Simulation summary

| crystal | symmetry | case | theory | result | lab value |
|---|---|---|---|---|---|
| KSrIrTaO6 | #216 | - | r2SCAN meta-GGA | density 7.95 g/cm³; cohesive energy Ec 5.86 eV per atom; total DOS at the Fermi energy 0.289 per eV per atom | - |
| Bi2Mn4O17 | P-1 | - | r2SCAN+rVV10 | atomic volume 14.5 Å^3/atom | - |
| Hf3AgTe | #63 | - | r2SCAN+rVV10 | atomic volume 21.6 Å^3/atom | - |
| Co3Al2Si | #164 | - | r2SCAN meta-GGA | largest local moment 0.66 μ_B; saturation magnetic polarisation Js 0.26 T; magnitude of the spin polarization at the Fermi level 55 %; E(lowest non-FM order) − E(FM) 9 meV per magnetic atom | - |
| MnRuAl2 | #225 | - | r2SCAN meta-GGA | K0 153 GPa | - |
| Bi2Hg3OF10 | P1 | - | r2SCAN+rVV10 | atomic volume 14.1 Å^3/atom | - |
| Co3Au6Ge5 | #162 | - | r2SCAN meta-GGA | calculated Eg 0.00 eV | - |
| NbSe3 | P21/m | - | r2SCAN+rVV10 | calculated Eg 0.00 eV | band gap 0 eV (a metal, no gap) |
| Ni3Ta7O19 | #176 | - | r2SCAN meta-GGA | E_form -2.62 eV per atom | - |
| SnSi2O5 | Pnna | - | HSE06 hybrid DFT | total magnetic moment per atom 0.00 Bohr magnetons per atom | - |
| Ba2CaGa2N4 | #52 | - | r2SCAN+rVV10 | total magnetic moment per atom 0.00 Bohr magnetons per atom | - |
| Ti4GaGe | P-6m2 | - | revTPSS | calculated Eg 0.00 eV | - |
| Pb21RhV6O28(PO4)7 | #146 | - | r2SCAN+rVV10 | atomic volume 14.2 Å^3/atom | - |
| InSnF5 | C2/c | - | HSEsol | E_form -2.48 eV per atom | - |
| Ga4AlN5 | #115 | - | r2SCAN meta-GGA | calculated Eg 2.29 eV | Al0.2Ga0.8N (alloy, wurtzite, P63mc): band gap 3.88 eV (film, 295 K, optical transmission) |
| Al2CS | I-42d | - | r2SCAN+rVV10 | E_form -0.72 eV per atom | - |
| CuMgBeInTe4 | #7 | H_i | r2SCAN+rVV10, against HSE06's band edges | ionisation energy of the defect's deepest level with respect to the closer band edge 0.64 eV; donor transition level below the conduction band minimum 1.23 eV; acceptor CTL w.r.t. VBM 0.64 eV; formation energy of interstitial H⁺ with the Fermi level at the valence band maximum 1.19 eV | - |
| Sc6Nb2C7 | #225 | - | r2SCAN meta-GGA | G 130 GPa; Young's modulus E 315 GPa | - |
| Ca3(BO3)2 | R-3c | - | r2SCAN meta-GGA | G 39 GPa; Young's modulus E 103 GPa | - |
| LaMgCo4 | #216 | - | r2SCAN meta-GGA | E_form 0.10 eV per atom | - |
| Ti2Ta2SiB6 | #187 | - | r2SCAN meta-GGA | K0 258 GPa | - |
| Cs13LiMgGe16 | #14 | - | HSE06 hybrid DFT | calculated Eg 1.79 eV | - |
| MgCdAs4 | F222 | - | G0W0 with spin-orbit coupling | calculated Eg 1.58 eV | - |
| La2VReSb2O12 | P21/m | - | r2SCAN meta-GGA | total magnetic moment per atom 0.00 Bohr magnetons per atom | - |